GGA-PBE run on vanadium(IV) oxide(B) finished: volume = 11.4 Å³ per atom; vs experiment: volume = 11.42 Å³/atom (diffraction)
GGA-PBE run on ordered PtGe0.25Si0.75 (space group Pm, No. 6), under uniaxial strain of +1% in the [010] direction finished: density of states within about 0.2 eV of the Fermi level = 0.230 states/eV per atom, energy relative to the unstrained cell = 0.682 meV/atom, uniaxial stress, positive in tension = 1.274 GPa
rev-vdW-DF2 run on α-SnSe (space group Pnma), +1.5% shear strain between [001] and [100] finished: calculated band gap = 0.52 eV; vs experiment: unstrained SnSe (orthorhombic GeS type, Pnma): band gap = 0.9 eV
PW91 run on Al1 C1 N4 Ti4 (space group R3m, No. 160) finished: formation energy = -1.64 eV per atom